Q: What does PBEsol give for tetragonal Zn3LaSi (I4mm, #107)?
A: The electrical resistivity at 300 K is 24.1 micro-ohm cm.

Q: What does PBEsol give for tetragonal Al3CuRu2W2 (P4mm, #99) (remark: without LO-TO splitting)?
A: The highest optical phonon frequency at Γ is 339 1/cm.

In experiments on unstrained SnFe3 (Ni3Sn type (D0_19), P63/mmc), a = 5.458, c = 4.361 Å (X-ray diffraction).
Task: estimate the r2SCAN result for D019 SnFe3 (+2.4% equibiaxial strain in (0001)).
Answer: unit cell dimension a 5.614 Å, lattice constant c 4.288 Å, density ρ 8.123 g/cm3, average nearest-neighbour interatomic distance 2.573 Å, smallest first-neighbour distance of tin 2.799 Å and distance from tin to the furthest atom in its first coordination sphere 2.813 Å

Q: What does HSE06 give for Al5P3BiSb (R3m)?
A: The atomic volume is 24.2 Å³/atom.

Q: What does r2SCAN give for tetragonal B3N2P (I-4m2, #119)?
A: The minimum optical phonon frequency ω_min at the Γ point (imaginary modes negative) is 367.5 1/cm.

Q: What does r2SCAN+SOC give for MgPt2In (P4/mmm) (on the lattice of MgNi2In)?
A: The density of electronic states g(E) within roughly 0.2 eV on either side of the Fermi level is 0.373 states/eV per atom and the average electron speed at the Fermi level is 7.720 10⁵ m/s.

Q: What does PBEsol give for trigonal Cd2MgS2Te (P3m1, #156) (+3% equibiaxial strain in (0001))?
A: The energy difference ΔE with respect to the unstrained lattice is 12.17 meV atom⁻¹ and the avg. in-plane stress (+ = tension) is 2.452 GPa.

Task: estimate the r2SCAN+SOC result for orthorhombic ZnPbS2 (Pmn21, #31).
Answer: effective mass of electrons 0.57 m0

Task: estimate the N12 result for wolframite-type indium orthoniobate (remark: doubtful: it includes the strain energy of another functional's geometry).
Answer: formation energy from the elements -2.24 eV atom⁻¹

Task: estimate the PET-OMAD-S (machine-learned potential) result for orthorhombic AlLa2Si2 (Immm, #71).
Answer: incompressibility 68 GPa

Task: estimate the DD-r2SCANH result for tetragonal Ga3P2As (I-4m2, #119) (-3% (001) biaxial strain, out-of-plane dimension fixed).
Answer: calculated energy band gap 1.91 eV

Task: estimate the HSE06 result for monoclinic Sn3Ge3SiC (Pm, #6) (remark: doubtful: it includes the strain energy of another functional's geometry).
Answer: formation energy from the elements 0.48 eV atom⁻¹

Task: estimate the B3LYP result for hexagonal magnesium carbodiimide (P63/mmc, #194) (-3.6% uniaxial strain parallel to [1-100]).
Answer: calculated energy band gap 5.18 eV

In experiments on unstrained ZnS (zincblende, F-43m), the band gap is 3.7 eV (300 K).
Task: estimate the HSE12s result for 15R-zinc(II) sulfide (+1.2% uniaxial strain parallel to [11-20]).
Answer: calculated lowest direct band-gap energy E_dir 3.555 eV

Task: estimate the r2SCAN result for cubic AlCu2Ta (Fm-3m, #225) (remark: without LO-TO splitting).
Answer: highest optical phonon frequency at Γ 275 1/cm

Task: estimate the LDA result for monoclinic InBPSb (P21/m, #11).
Answer: atomic volume 20.1 Å³/atom

Q: What does r2SCAN give for monoclinic Rb2H2Se (C2/c, #15) (same cell size and shape as Rb2H2Te) (remark: without LO-TO splitting)?
A: The highest optical phonon frequency at Γ is 4302 1/cm.

Q: What does MN15-L give for Mg2HgZnTe4 (Pmm2) (+1.6% biaxial strain in the (100) plane, other dimensions held)?
A: The calculated energy band gap is 1.28 eV.

Q: What does AM05 give for cubic Pt3W (Pm-3m, #221)?
A: The calculated energy band gap is 0.00 eV.

Task: estimate the r2SCAN result for orthorhombic Ca2AsF (Pmmn, #59) (same cell size and shape as Ca2PF).
Answer: average nearest-neighbour interatomic distance 2.613 Å and mean As-site bond distance (CN = 7) 2.950 Å

As measured, unstrained MgV2O6 (C2/m) has a highest zone-centre phonon of 925 cm⁻¹ (powder, Raman).
Task: estimate the HSE06 result for monoclinic magnesium metavanadate (C2/m, #12) (-2.4% (010) biaxial strain, out-of-plane dimension fixed) (remark: without LO-TO splitting).
Answer: highest optical phonon frequency at Γ 1063 1/cm

Q: What does r2SCAN give for tetragonal LiLa5S8 (I-4, #82) (remark: doubtful)?
A: The hole effective mass (harmonic mean over directions) is 1.006 m0.

Q: What does HSE06 give for Ca2C4N4SeS3 (P1)?
A: The formation energy from the elements is -0.39 eV atom⁻¹.

Task: estimate the PET-OMAD-S+D3(BJ) (machine-learned potential) result for NaTlZnS2 (C2/m).
Answer: atomic volume 21.7 Å³/atom